Simulation summary

GFN1-xTB (tight binding) run on Ga3AlAs3Sb [Cm], +1.6% uniaxial strain along [001], other dimensions held finished: strain energy = 1.892 meV per atom, σ (uniaxial, tension positive) = 1.536 GPa
PBE run on NbCrSnSrO6 [F-43m] (remark: not the ground state) finished: formation enthalpy = -2.30 eV per atom
r2SCAN+D3(BJ) run on SnCd2SiO6 [R3] finished: formation enthalpy = -1.94 eV per atom
PET-MAD-S 1.6 (machine-learned potential) run on Cd2MgS3 [P63mc], +2% biaxial strain in the (10-10) plane finished: strain energy = 4.917 meV per atom, avg. in-plane stress (+ = tension) = 1.598 GPa
PET-OMat-S (machine-learned potential) run on Re3P [I-42m] finished: lowest zone-center optical phonon frequency (negative if imaginary) = 17.37 1/cm
r²SCAN run on OsCrO6 [P4/mbm], +1% biaxial strain in the (001) plane finished: computed bandgap = 0.00 eV
PBE run on PbCsBr3 [Amm2] finished: hole eff. mass (directional harmonic avg.) = 0.216 mₑ; vs experiment: PbCsBr3 (Pnma): hole mass 0.26 m_e (angle-resolved photoelectron spectroscopy)
MACE-MPA-0 (machine-learned potential) run on TiSi5N8 [I-4] finished: formation enthalpy = -1.02 eV per atom
rigid-ion Morse (force field) run on ordered Mg0.75Zn0.25O [P-3m1], P-3m1 order with 25% unlike pairs finished: energy relative to the ordered P-6m2 structure = -0.567 meV per atom
PBE+U run on V3YSr2O8 [P4/mmm] finished: formation enthalpy = -2.95 eV per atom
PBE run on V2O3 [Pnma] finished: computed bandgap = 0.00 eV; vs experiment: V2O3 (monoclinic, antiferromagnetic insulator, C2/c): band gap 0.75 eV (single crystal, optical conductivity)
SCAN run on CaSO4 [F-43m], at 3 GPa finished: atomic volume = 24.0 Å^3/atom; vs experiment: CaSO4 (Cmcm) at ambient pressure: volume 12.76 Å³/atom (diffraction)
LDA run on SnHfSe4 [Cmmm] finished: formation enthalpy = -0.65 eV per atom
PBEsol run on Ge3S2Se [P-3m1] finished: lowest zone-center optical phonon frequency (negative if imaginary) = -81.72 1/cm
PBE run on ordered Hg0.5Cd0.5Te [F-43m] finished: energy relative to the ordered P-4m2 structure = -0.783 meV per atom
PBEsol run on rock-salt ScN [Fm-3m] finished: Voigt-Reuss-Hill Poisson ratio ν_VRH = 0.191, longitudinal acoustic velocity (polycrystalline average) = 9.979 km/s, aggregate shear-wave velocity V_S = 6.165 km/s, Debye temperature from elastic constants = 905.2 K; vs experiment: Debye temperature 721 K
optB88-vdW run on SnSi2Ge3 [Imm2] (remark: without LO-TO splitting) finished: highest-frequency Γ mode without LO–TO splitting = 381 1/cm
SevenNet-l3i5 (machine-learned potential) run on PbCdPtFe [P4mm] finished: atomic volume = 18.3 Å^3/atom
PBE run on VSi [Amm2], -1% uniaxial strain along [001] finished: longest Si bond length in the first coordination shell = 3.009 Å
rev-vdW-DF2 run on SbBN2 [P-3m1], +4.5% uniaxial strain along [0001], other dimensions held finished: hole eff. mass (directional harmonic avg.) = 0.586 mₑ, strain energy = 1.808 meV per atom, σ (uniaxial, tension positive) = 0.954 GPa
r²SCAN run on La3Mo2N3O4 [I-4m2] finished: atomic volume = 13.6 Å^3/atom
MACE-MPA-0 (machine-learned potential) run on KLiNb2O6 [R3] finished: elastic stiffness constant C11 = 91.68 GPa, elastic stiffness constant C12 = 12.74 GPa, elastic stiffness constant C13 = 15.45 GPa, elastic stiffness constant C33 = 158.4 GPa, elastic stiffness constant C44 = -80.54 GPa
PBE run on Ta2SiS2 [R-3m] (remark: doubtful: it includes the strain energy of another functional's geometry) finished: formation enthalpy = -0.59 eV per atom
LDA run on K2Te [Fm-3m] (remark: doubtful) finished: hole eff. mass (directional harmonic avg.) = 6.334 mₑ
r²SCAN run on Ti2ZrBa3O9 [Pmm2], at 6 GPa finished: atomic volume = 13.2 Å^3/atom
LDA run on wurtzite SiGe [P63mc] finished: Hill-averaged shear modulus G_H = 62.15 GPa, isotropic Young's modulus in the Voigt–Reuss–Hill (VRH) scheme = 150.2 GPa, relative total energy (Pmc21 phase taken as zero) = 20.37 meV per atom
PET-OMat-S (machine-learned potential) run on ZrBaO2Cl2 [P4mm], at 16 GPa finished: atomic volume = 16.0 Å^3/atom
PBEsol run on wurtzite InN finished: Hill-averaged shear modulus G_H = 53.32 GPa, isotropic Young's modulus in the Voigt–Reuss–Hill (VRH) scheme = 141.3 GPa, elastic stiffness constant C11 = 213.2 GPa, elastic stiffness constant C12 = 107.2 GPa, elastic stiffness constant C13 = 88.02 GPa, elastic stiffness constant C33 = 222.4 GPa; vs experiment: C12 104 GPa (298 K); InN (P63mc): C11 225 GPa (film, grazing-incidence inelastic x-ray scattering), C13 108 GPa (film, grazing-incidence inelastic x-ray scattering), C33 265 GPa (film, grazing-incidence inelastic x-ray scattering)
HSE06 run on ordered In0.5Al0.5Sb [P3m1], -0.5% biaxial strain in the (0001) plane finished: computed direct band gap = 1.034 eV
PBEsol run on CrTaN2 [Imm2] finished: atomic volume = 9.3 Å^3/atom
PET-OMat-S (machine-learned potential) run on A15 IrMo3, +1.5% biaxial strain in the (110) plane, other dimensions held finished: strain energy = 12.03 meV per atom, avg. in-plane stress (+ = tension) = 8.032 GPa
MACE-MPA-0 (machine-learned potential) run on HfGeSi2O8 [Cmm2] finished: Hill-averaged shear modulus G_H = 150.7 GPa, isotropic Young's modulus in the Voigt–Reuss–Hill (VRH) scheme = 374.1 GPa